Formula, Space group, System, Functional, Remark, Result, lab value
MnGeAs2, "I-42d, #122", at the r2SCAN geometry, HSE06 hybrid DFT, -, theoretical E_g^dir 1.93 eV, -
rock-salt BaO, "Fm-3m, #225", -, "PET-OMat, harmonic, on a structure that the potential relaxed and DFT didn't", without LO-TO splitting, maximum zone-center phonon frequency (no LO-TO splitting) 96 1/cm, highest zone-centre phonon = 146 cm⁻¹ (infrared TO mode)
C14 Laves phase NbFe2, P63/mmc, -, r2SCAN meta-GGA, -, spin moment at the Fe site 2.61 μ_B, -
Ti4Sm2BaO12, "Pm, #6", -, r²SCAN0, 4f levels left out, theoretical E_g^dir 4.90 eV, -
Li2MoO4, R-3, -, vdW-DF2, -, longitudinal sound velocity 4.95 km s⁻¹; transverse sound velocity 2.56 km s⁻¹; Debye temperature θ_D 351 K, -
GaTlTe2, "I4/mcm, #140", -, vdW-DF3-opt2, -, volume per atom 31 Å3/atom, volume = 30.48 Å³/atom (diffraction)
beta-SnAg8Se6, -, at the r2SCAN geometry, B3LYP, it relaxed far from the starting structure, theoretical energy gap 1.1 eV, "optical gap = 0.83 eV (β', 295 K, absorption edge)"
GaTi2N MAX phase, -, -, optB88-vdW, -, unit cell dimension a 3.014 Å; c lattice constant 13.259 Å, a = 3.004 Å (hexagonal)
zinc-blende GaN, F-43m, -, r²SCAN+D4, -, E_form -0.7 eV/atom, GaN (P63mc): formation enthalpy = -37.7 kcal/mol (N2 equilibrium pressure)
Er-211 (CuEr2BaO5), -, -, GGA-PBE, -, unit cell dimension a 12.148 Å; b lattice parameter 5.658 Å; c lattice constant 7.173 Å, "a = 12.142, b = 5.646, c = 7.107 Å (diffraction, on the paper's own axes)"
B1 PrAs, -, -, GGA-PBE, -, volume per atom 28 Å3/atom, volume = 26.96 Å³/atom (diffraction)
baryte (BaSO4), -, -, vdW-DF-cx, -, unit cell dimension a 8.867 Å; b lattice parameter 5.416 Å; c lattice constant 7.139 Å, "a = 8.884, b = 5.456, c = 7.157 Å (diffraction, on the paper's own axes)"
AgSbO3, "Fd-3m, #227", at the r2SCAN geometry, LC-ωPBE, -, theoretical E_g^dir 7.64 eV, "band gap = 2.3 eV (powder, spectroscopic ellipsometry)"
scheelite-type WBaO4, "I4_1/a, #88", -, BLYP, -, polycrystalline shear modulus G 22.7 GPa; polycrystalline Young's modulus E 59.5 GPa; ν (polycrystalline) 0.308; elastic stiffness c11 83.2 GPa; elastic stiffness c12 41.8 GPa; elastic stiffness c13 35.9 GPa, -
scheelite-type BaMoO4, I41/a, -, B3LYP, -, bulk modulus 56 GPa, "bulk modulus = 56 GPa (scheelite, high-pressure synchrotron powder X-ray diffraction)"
rhodochrosite (MnCO3), -, -, vdW-DF2, -, volume per atom 11 Å3/atom, "volume = 10.29 Å³/atom (295 K, diffraction)"